Calculations on La2RuVO6 [P4/mmm] (at 7.5 GPa) with WC (remark: doubtful) yield a net spin moment of 0.1 μB/atom.
Calculations on titanium oxide (TiO2) [Fd-3m] (under 3 GPa pressure) with Buckingham (force field) yield a volume of 25 A^3/atom. Experimentally, TiO2 (P42/mnm) at ambient pressure has a volume of 10.39 Å³/atom (diffraction).
Calculations on zinc thallium gallium oxide (ZnTlGaO4) [R3m] (-1% uniaxial deformation along [11-20]) with GGA-PBE yield a lattice parameter a of 3.431 Å, a c-axis lattice parameter of 26.37 Å, a density ρ of 7.531 g/cm^3, an average nearest-neighbor distance ⟨d_NN⟩ of 2.023 Å, a minimum distance from Zn to its nearest neighbors of 2.002 Å and a longest Zn–neighbour distance in the first coordination sphere of 2.038 Å.
With DFT-LDA, we obtain for magnesium titanium tin oxide (Mg2TiSn3O10) [Cm] (+2.25% (001) biaxial strain) a longest O–neighbour distance in the first coordination sphere of 2.222 Å and a strain along the (001) plane normal of -1.444 %.
With HSE06 hybrid DFT, we obtain for an ultrathin sheet of molybdenum sulfide (MoS2) a calculated energy band gap of 2.3 eV.
Calculations on MnNi2Si [Fm-3m] with GGA-PBE yield a net spin moment of 0.9 μB/atom.
With DFT-LDA, we obtain for ordered Mg0.375Cd0.625O [Pm] (remark: doubtful: it includes the strain energy of another functional's geometry) a formation energy per atom of -1.8 eV per atom.
With GGA-PBEsol, we obtain for ordered In0.2Al0.8N [R-3m] (-0.75% (0001) biaxial strain) a calculated lowest direct bandgap of 3.236 eV. In the lab, In0.2Al0.8N (alloy, P63mc) shows a band gap of 4.24 eV (film, along c, 300 K, spectroscopic ellipsometry).
Calculations on Sn2Ge3Si3 [Cm] with GFN1-xTB (tight binding) yield a volume of 25 A^3/atom.
Calculations on Ti2IrPtSi4 [Pm] (+2.25% shear strain between [010] and [100]) with GGA-PBEsol yield an average nearest-neighbor distance ⟨d_NN⟩ of 2.392 Å, a minimum distance from Ir to its nearest neighbors of 2.396 Å and a longest Ir–neighbour distance in the first coordination sphere of 2.606 Å.
With RPBE+SOC, we obtain for lanthanum yttrium oxide (LaYO3) [P-3m1] a volume of 16 A^3/atom.
With GGA-PBEsol, we obtain for ordered In0.5Ga0.5N [Cm] (-2.25% (010) biaxial strain) an electron effective mass of 0.08 m0.
With GGA-PBEsol, we obtain for YGe2TaO6 [P4/mmm] a formation energy per atom of -1.9 eV per atom.
With PET-OMat-S (machine-learned potential), we obtain for platinum cobalt silicide (PtCo2Si6) [Immm] a formation energy per atom of -0.5 eV per atom.
With DFT-LDA, we obtain for molybdenum vanadium telluride (MoVTe4) [P-6m2] a net spin moment of 0.1 μB/atom.
Calculations on lanthanum titanium scandium oxide (La2TiScO6) [P4/mmm] with PET-OMat-S (machine-learned potential) (remark: without LO-TO splitting) yield a maximum zone-center phonon frequency (no LO-TO splitting) of 707 cm⁻¹.